DFT results

compound & symmetry & case & method & remark & result & expt. \\
\hline
Fe4Pd4Ni & I4/mmm & - & PBEsol & - & V/N 12.9 Å³ per atom & - \\
rhombohedral Sb & R-3m & - & PET-OMat-S (machine-learned potential) & - & V/N 32.0 Å³ per atom & volume = 29.99 Å³/atom (78 K, diffraction) \\
Ag₃Ca₂Mg(101̄0) slab & P3̄m1 & 8.7 Å thick & HSE06 & - & calculated electronic band gap 0.00 eV & - \\
Co₆Nb₂Ta₅ & R3̄m & - & HSE03 & - & near-Fermi-level density of states (DOS, window half-width ≈ 0.4 eV) 0.751 states/eV per atom & - \\
Hg₂MgS₄Zn & R3m & - & HSE06 & - & lattice parameter a 4.052 Å; cell length c 39.76 Å; D_calc 5.454 g/cm³; mean nearest-neighbour distance 2.442 Å; shortest interatomic distance 2.342 Å & - \\
iron & - & film, in (0001) orientation,, t ≈ 8 Å, outermost Fe atoms replaced with In & MS0 & - & magnetization M 1.05 μ_B/atom & - \\
Sr2CaInN & P4/mmm & Ba substituting for Sr, 1 in 12 & r2SCAN & - & near-Fermi-level density of states (DOS, window half-width ≈ 0.4 eV) 0.806 states/eV per atom & - \\
BiI₂LaO₂ & P4mm & - & PBEsol+D3(BJ) & doubtful: it relaxed to a cell whose proportions differ from the given one's by over 8% & V/N 23.2 Å³ per atom & - \\
Ruddlesden-Popper Fe₂O₆Sr₃(101) slab & I4/mmm & 7.5 Å thick & AM05 & not the ground state & magnetization M 0.82 μ_B/atom & - \\
BaIn₂Ir(110) slab & Cmcm & 12.3 Å thick & HSEsol+SOC & doubtful & near-Fermi-level density of states (DOS, window half-width ≈ 0.2 eV) 0.579 states/eV per atom & - \\
GeLi₂MgTe₄ & I4̄ & neutral Li vacancy defect (site 2 of 2), 32-atom supercell, referenced to the pure elements & AM05 & doubtful: it includes the strain energy of another functional's geometry & defect formation energy 2.43 eV & - \\
IrPTe(001) slab & P2₁/c & 12.1 Å thick & LDA & doubtful: the gap is so narrow that the bands may be crossed or inverted & calculated direct band gap 0.200 eV & - \\
TaAu5 & P-62m & - & r2SCAN+SOC & doubtful: it includes the strain energy of another functional's geometry & enthalpy of formation -0.05 eV atom⁻¹ & - \\
ScPtGe & Pnma & neutral Pt interstitial, 24-atom cell, from the pure elements & r2SCAN & - & defect formation energy 1.60 eV & - \\
Ga₂HfPt₄Y(112̄0) slab & P6̄m2 & 8.6 Å thick & HISS & - & near-Fermi-level density of states (DOS, window half-width ≈ 0.2 eV) 0.455 states/eV per atom & - \\
FeIr₁₈Sn₁₇ & R3m & - & r2SCAN & - & near-Fermi-level density of states (DOS, window half-width ≈ 0.4 eV) 0.417 states/eV per atom; spin polarisation near the Fermi level -5.09 %; highest spin moment of any atom 3.488 μB & - \\
F₆NiSn₂ & P3̄ & isolated sheet, 1 layer thick & PBEsol+SOC & - & VBM depth below vacuum 6.47 eV & - \\
ordered SrAl₀.₂₅In₀.₇₅ & Pm & - & PBEsol & doubtful: the cell and its end members may not have kept one structure & ΔE_mix vs. R3̄m SrAl and R3̄m SrIn 24.20 meV/atom & - \\
Co₃FeGa₄ & P4/mmm & - & r2SCAN & doubtful & magnetization M 0.38 μ_B/atom & - \\
AlCa₄Zn₂(0001) slab & R3̄m & 8.4 Å thick & rMS-RPBEl & - & near-Fermi-level density of states (DOS, window half-width ≈ 0.2 eV) 0.607 states/eV per atom & - \\
Sr4Ag & I4/m & (001) surface, 6.0 Å film & HSE03 & - & work function Φ 2.76 eV & - \\
Co₃CuNi₃ & R3m & - & r2SCAN & - & near-Fermi-level density of states (DOS, window half-width ≈ 0.4 eV) 0.908 states/eV per atom; spin polarisation near the Fermi level -68.70 %; highest spin moment of any atom 1.948 μB & - \\
AlGaInP₃(010) slab & Cc & 5.9 Å thick & HISS & - & calculated direct band gap 1.740 eV & - \\
Ga₄PtY(110) slab & Cmcm & 12.2 Å thick & r2SCAN & - & specific surface energy 1.21 J m⁻² & - \\